Computed values

Crystal  Space group  Case  Functional  Remark  Result  measured
YNiGe  #194  at the lattice parameters of LaNiGe  r²SCAN  -  N(E) within ~0.2 eV of EF 0.874 states/eV per atom; spin polarization around the Fermi energy -8.44 %; maximum site-projected spin moment 0.062 Bohr magnetons  -
CrSi  #198  -  TPSS  doubtful: the average over energy may be far from the value at the Fermi level itself, and can even change the other way  N(E) within ~0.2 eV of EF 1.037 states/eV per atom  -
La2Pd4GaAl3  P-4m2  -2.4% uniaxial strain along [001]  r2SCAN+SOC  -  N(E) within ~0.2 eV of EF 0.572 states/eV per atom; uniaxial stress σ (positive in tension) -1.325 GPa  -
PtSi2  #58  at the lattice parameters of PtGe2  rev-vdW-DF2  -  N(E) within ~0.2 eV of EF 0.406 states/eV per atom; isotropic shear modulus μ (Hill approximation) 51.86 GPa; E_Hill 124.4 GPa; ν_VRH 0.200; polycrystalline P-wave velocity 4.287 km s⁻¹; transverse elastic wave velocity in the polycrystal 2.626 km s⁻¹  -
ZrSe2  R-3m  on the lattice of TiSe2  r2SCAN+D3(BJ)  -  N(E) within ~0.2 eV of EF 0.149 states/eV per atom; average electron speed at the Fermi level 4.851 10⁵ m/s  -
CaFe2C2  #139  at 6 gigapascals  r²SCAN  -  N(E) within ~0.2 eV of EF 0.514 states/eV per atom  -
Mn3Sn  #194  -  GGA-PBEsol  -  N(E) within ~0.2 eV of EF 1.047 states/eV per atom; spin polarization around the Fermi energy 22.09 %; maximum site-projected spin moment 1.652 Bohr magnetons; MAE per atom (> 0 for easy axis) -0.079 meV/atom; MAE per unit volume (positive for easy-axis anisotropy) -0.953 MJ/m³; orbital contribution to the magnetic moment of the most magnetic element 0.020 Bohr magnetons  ordered moment = 3 μB (for Mn, by neutron diffraction)
TiPt2SSe5  #156  -  DFT-LDA  -  N(E) within ~0.2 eV of EF 0.200 states/eV per atom  -
MnNiSn  #216  -  MS-PBEl  -  N(E) within ~0.2 eV of EF 0.649 states/eV per atom; average electron speed at the Fermi level 5.325 10⁵ m/s; spin polarization around the Fermi energy -18.57 %; maximum site-projected spin moment 3.830 Bohr magnetons  -
USn  #166  +1.6% [0001] uniaxial strain  GGA-PBEsol  -  N(E) within ~0.2 eV of EF 2.174 states/eV per atom; average electron speed at the Fermi level 2.385 10⁵ m/s; spin polarization around the Fermi energy 55.09 %; maximum site-projected spin moment 1.774 Bohr magnetons; ΔE vs. the undeformed cell 3.304 meV/atom; uniaxial stress σ (positive in tension) 2.923 GPa  -
Ti4C3O  #65  -  GGA-PBEsol  -  N(E) within ~0.2 eV of EF 0.317 states/eV per atom  -
Ti2SiWC4  #156  -  GGA-PBEsol  -  N(E) within ~0.2 eV of EF 0.267 states/eV per atom; isotropic shear modulus μ (Hill approximation) 60.83 GPa; E_Hill 165.7 GPa; single-crystal elastic constant C11 311.8 GPa; single-crystal elastic constant C12 139.8 GPa; single-crystal elastic constant C13 139.4 GPa  -
CuCoAl2  #123  -  LDA+SOC  -  N(E) within ~0.2 eV of EF 0.519 states/eV per atom  -
CrFeIr2  #10  -  OFR2  doubtful  N(E) within ~0.2 eV of EF 0.874 states/eV per atom; spin polarization around the Fermi energy 4.44 %; maximum site-projected spin moment 2.141 Bohr magnetons  -
VMn2GaO6  #146  (0001) plane strained biaxially by +1.6%  GGA-PBEsol  -  N(E) within ~0.2 eV of EF 0.376 states/eV per atom; spin polarization around the Fermi energy 99.74 %; maximum site-projected spin moment 3.590 Bohr magnetons; ΔE vs. the undeformed cell 5.053 meV/atom; average in-plane normal stress (+ tensile, − compressive) 5.458 GPa  -
MgV2B6  #191  -  HSE  -  N(E) within ~0.2 eV of EF 0.196 states/eV per atom  -
1T-ZrTe2  P-3m1  +1% uniaxial strain along [11-20]  r2SCAN+D3(BJ)  -  N(E) within ~0.2 eV of EF 0.218 states/eV per atom; average electron speed at the Fermi level 3.791 10⁵ m/s; ΔE vs. the undeformed cell 0.648 meV/atom; uniaxial stress σ (positive in tension) 0.681 GPa  -
La2Pd5PtSi  Cm  -  GGA-PBEsol  -  N(E) within ~0.2 eV of EF 0.372 states/eV per atom  -
BaTaO3  Pm-3m  -  PBEsol+U  -  N(E) within ~0.2 eV of EF 0.229 states/eV per atom  -
TiTa4W5  #123  -  r²SCAN  -  N(E) within ~0.2 eV of EF 0.901 states/eV per atom  -
L10 AuCu  #123  (100) biaxial strain, ε∥ = -4.5%, ε⊥ = 0  HSE  -  N(E) within ~0.2 eV of EF 0.201 states/eV per atom; average electron speed at the Fermi level 12.77 10⁵ m/s; ΔE vs. the undeformed cell 71.44 meV/atom; average in-plane normal stress (+ tensile, − compressive) -19.29 GPa  -
LaSnO  P4/nmm  -  BLYP  -  N(E) within ~0.2 eV of EF 0.285 states/eV per atom  -
WNi8  #139  +2.4% [100] uniaxial strain, lateral dimensions fixed  r²SCAN  -  N(E) within ~0.2 eV of EF 1.207 states/eV per atom; ΔE vs. the undeformed cell 7.494 meV/atom; uniaxial stress σ (positive in tension) 8.671 GPa  -
LiMgIr4Sn4  #25  (001) plane strained biaxially by -1.5%  BLYP  -  N(E) within ~0.2 eV of EF 0.394 states/eV per atom  -
Nb5Ir  Cmmm  at 4 GPa  MGGAC  -  N(E) within ~0.2 eV of EF 0.545 states/eV per atom  -
PtNb2S6  #12  -  MS1  doubtful: differences from other cells or methods may come from unequal k-meshes, smearings or other settings  N(E) within ~0.2 eV of EF 0.447 states/eV per atom  -
BaCdPt  P4/nmm  -  AM05  -  N(E) within ~0.2 eV of EF 0.319 states/eV per atom  -
SrLaPt2P2  P-3m1  +2% biaxial strain in the (0001) plane  r²SCAN  -  N(E) within ~0.2 eV of EF 0.215 states/eV per atom; average in-plane normal stress (+ tensile, − compressive) 5.098 GPa  -
FeZn2Al6  #189  (0001) plane strained biaxially by +1%  HSE  -  N(E) within ~0.2 eV of EF 0.285 states/eV per atom  -
TiCu2Al  #194  -  DFT-LDA  -  N(E) within ~0.2 eV of EF 0.448 states/eV per atom  -
CdNi5  #189  -  DFT-LDA  -  N(E) within ~0.2 eV of EF 1.521 states/eV per atom; spin polarization around the Fermi energy -67.25 %; maximum site-projected spin moment 0.515 Bohr magnetons; MAE per atom (> 0 for easy axis) 0.002 meV/atom; MAE per unit volume (positive for easy-axis anisotropy) 0.023 MJ/m³; orbital contribution to the magnetic moment of the most magnetic element 0.041 Bohr magnetons  -
NiCo4  #139  at the lattice parameters of NiCu4  GGA-PBEsol  -  N(E) within ~0.2 eV of EF 1.190 states/eV per atom; spin polarization around the Fermi energy -73.81 %; maximum site-projected spin moment 1.693 Bohr magnetons  -